Q: What does HSEsol give for InS3Sb in Pnma, no. 62?
A: The calculated Eg is 2.1 eV.

Q: What does DFT-HSE06 give for (OF2)(PF5) in P-1?
A: The calculated Eg is 6.2 eV.

Q: What does DD-r²SCANH with spin-orbit coupling give for the magnesium zinc beryllium telluride MgZnBe2Te4 in I-4, no. 82?
A: The calculated Eg is 3.0 eV.

In experiments on CuScO2 (R-3m), the optical gap is 3.88 eV (3-layer polytype, powder, UV-vis absorption spectra).
Q: What does DD-r²SCANH with spin-orbit coupling give for 3R-copper scandium oxide?
A: The calculated Eg is 3.9 eV.

Task: estimate the DFT-r2SCAN result for Au2BaS4Si in I222, no. 23.
Answer: calculated Eg 1.4 eV

Experimentally, AgBiSe2 (P-3m1) has a band gap of 0.6 eV (at an unstated temperature).
Q: What does DFT-HSE06 give for rhombohedral silver bismuth selenide in R-3m, no. 166?
A: The calculated Eg is 0.8 eV.

Task: estimate the TASK result for Be2PH in P21/m.
Answer: calculated Eg 2.9 eV

Q: What does DFT-HSE06 give for PbMo4Re2Se2S6 in P-1?
A: The calculated Eg is 1.5 eV.

Q: What does r²SCAN+rVV10 give for Ba2OS in Pmmn, no. 59?
A: The calculated Eg is 2.2 eV.

Task: estimate the DFT-r2SCAN result for Cd2Hf7O16 in R-3.
Answer: calculated Eg 3.3 eV

Q: What does DFT-HSE06 give for the vanadium molybdenum oxide V2MoO8 in Cmm2, no. 35?
A: The calculated Eg is 2.1 eV.

Q: What does DFT-HSE06 give for Ra6TmAc(BO3)6 in R-3 (remark: 4f levels left out)?
A: The calculated Eg is 5.6 eV.

Q: What does DFT-HSE06 give for Al2As10Au3GaLi10Zn4 in C222, no. 21?
A: The calculated Eg is 1.0 eV.

Task: estimate the DFT-PBEsol result for RuC (ruthenium carbide) in F-43m, no. 216.
Answer: calculated Eg 0.6 eV

Experimentally, GeS (Pnma) has a band gap of 1.8 eV (300 K).
Task: estimate the DFT-HSE06 result for GeS (germanium monosulfide) in C2/m, no. 12.
Answer: calculated Eg 1.5 eV

Task: estimate the r²SCAN+rVV10 result for La7Po8 in Fm-3m, no. 225.
Answer: calculated Eg 0.0 eV

Task: estimate the DFT-r2SCAN result for intermetallic PaRhSn in F-43m, no. 216.
Answer: calculated Eg 0.3 eV

Q: What does B3LYP give for the sodium scandium titanium oxide NaScTi15O32 in Pmm2, no. 25?
A: The calculated Eg is 4.8 eV.

Task: estimate the DFT-HSE06 result for MgZn2As2 in P-3m1.
Answer: calculated Eg 0.7 eV

When Ag2WO4 (β) is measured, the optical gap is 2.93 eV (powder, UV-vis diffuse reflectance).
Task: estimate the DFT-HSE06 result for Ag2WO4 in Pnnm.
Answer: calculated Eg 3.3 eV

Q: What does DFT-r2SCAN give for intermetallic LiPt2Al4 in P4/mmm, no. 123?
A: The calculated Eg is 0.0 eV.

In experiments on C2H5O2N (P31), the optical gap is 4.86 eV (UV-vis transmission).
Task: estimate the DFT-HSE06 result for gamma-glycine (C2H5O2N) in P31, no. 144.
Answer: calculated Eg 6.9 eV

Task: estimate the DFT-HSE06 result for GeSe3Si in C2/m, no. 12.
Answer: calculated Eg 1.5 eV

Q: What does DFT-HSE06 give for MnPo in F-43m, no. 216?
A: The calculated Eg is 2.2 eV.

Q: What does r²SCAN+U give for the sodium manganese iron oxide NaMn2FeO6 in C2/m, no. 12?
A: The calculated Eg is 1.9 eV.

Task: estimate the r²SCAN+U result for the lanthanum tungsten oxide La3WO7 in P21/m, no. 11.
Answer: calculated Eg 1.5 eV

Task: estimate the r²SCAN+rVV10 result for K3SbSe3 in P213, no. 198.
Answer: calculated Eg 2.6 eV

Q: What does vdW-DF3-opt2 give for the barium aluminum silicide BaAlSi in P-6m2, no. 187?
A: The calculated Eg is 0.0 eV.

Q: What does HSEsol give for C4GeSi3 in Pmn21, no. 31?
A: The calculated Eg is 3.1 eV.

Q: What does r²SCAN+rVV10 give for the titanium niobium antimonide TiNb2Sb in P42/mmc, no. 131?
A: The calculated Eg is 0.0 eV.

Q: What does HSE06+D3 give for Al2S2Se in P3m1, no. 156?
A: The calculated Eg is 1.7 eV.

Task: estimate the DFT-r2SCAN result for CCaLu3O3 in I4132, no. 214.
Answer: calculated Eg 0.0 eV